Calculated properties

PW91 gives the (101̄1) T2-MgAl₂C₂ surface (10.5-Å-thick slab) (remark: doubtful: it includes the strain energy of another functional's geometry) a surface energy of 1.5 J m⁻².
GGA-PBEsol predicts that the (100) intermetallic PbSn surface (No. 51) (9.5-Å-thick slab) has an electron work function of 4.1 eV.
GGA-PBEsol gives the Hg_Ga defect in GaAlP₂ (gallium aluminum phosphide) (No. 115) (1 out of 8) (remark: doubtful) a substitution energy E_sub of 1.9 eV.
r²SCAN gives the (111) surface of PbF2 (Fm-3m) (10.2 Å film) an E_vac − E_CBM of 2.2 eV.
MACE-MPA-0 (machine-learned potential) gives intermetallic Zr₂OsCu (No. 123) an E_form of -0.3 eV/atom.
HSE06@PBE gives beryllium phosphide (Be₃P₂) (No. 206) a calculated max. energy gap near E_F of 1.513 eV and a calculated gap between the highest occupied and lowest unoccupied levels of 1.513 eV.
PBE+D3 gives the P_N× defect (site 1 of 3) in Ga₄Al₂N₃P₃ (No. 156) (pure-element reservoirs, 36-atom supercell) (remark: doubtful: it includes the strain energy of another functional's geometry) an E_form of 0.1 eV.
LDA predicts that an atomically thin sheet of boron nitride (BN) (No. 187) (number of layers: 1) has an orientationally averaged effective hole mass (harmonic average) of 0.616 m_0.
PBE+D3(BJ) gives an atomically thin sheet of HfTiN₂Cl₂ (No. 11) (thickness of 2 layers) a calculated band gap E_g of 1.1 eV.
LDA predicts that the (112̄0) intermetallic MnFe₃ surface (No. 187) (3.7-Å-thick slab) (remark: doubtful: it includes the strain energy of another functional's geometry) has a surface energy of 4.5 J m⁻².
PBE+D3(BJ) gives the (110) surface plane of NaAgO (sodium silver oxide) (No. 216) (6.0-Å-thick slab) an IP of 4.0 eV.
GGA-PBEsol gives the (100) surface plane of Sc₅InN₆ (scandium indium nitride) (No. 12) (4.8-Å-thick slab) an electron work function of 3.5 eV.
r²SCAN gives the Ge_Si× defect in Ge₂SiC (No. 115) (pure-element reservoirs, 32-atom supercell) an E_form of 0.1 eV.
LAK gives the Sb_Te defect (3-fold site) in GeBi₂Te₄ (No. 166) (1 out of 16) a calculated max. energy gap near E_F of 0.590 eV and a calculated gap between the highest occupied and lowest unoccupied levels of 0.000 eV. As measured, undoped GeBi2Te4 (R-3m) has a band gap of 0.18 eV.
GGA-PBE gives silicon carbide (SiC) (No. 44) a calculated band gap E_g of 0.4 eV. Experiment gives SiC (4H, P63mc) a band gap of 3.2 eV (scanning tunnelling spectroscopy).
PBE+D3(BJ) predicts that the V_Mo× defect (next to 3 S and 3 Se) in Mo₂S₃Se (No. 156) (pure-element reservoirs, 24-atom supercell) has an E_form of 5.8 eV.